Simulation summary

Q: What does DFT (r2SCAN) give for Na$_2$S (space group No. 194)?
A: The volume is 20.1 Å³ per atom.
In experiments on Na2S (Fm-3m), the volume is 23.39 Å³/atom (diffraction).

Q: What does DFT (r2SCAN) give for MnNi$_8$ (space group No. 139)?
A: The resistivity times mean free path along worst axis is 8.56 ×10⁻¹⁶ Ω m² and the spin polarisation of current is 69 %.

Task: estimate the r²SCAN+rVV10 shifted to the HSE06 gap result for Rb$_2$Pt(SeO$_3$)$_2$ (space group No. 12).
Answer: refractive index at 589 nm (at 47° from c) 1.82, refractive index at 589 nm (at 11° from a) 1.87 and refractive index at 589 nm (along b) 2.03

Task: estimate the DFT (r2SCAN) result for Ba$_3$Pd$_2$Zn$_4$ (space group No. 12).
Answer: reflectance (450 nm) 48 %, reflectance (550 nm) 58 %, reflectance (633 nm) 62 % and reflectance (650 nm) 62 %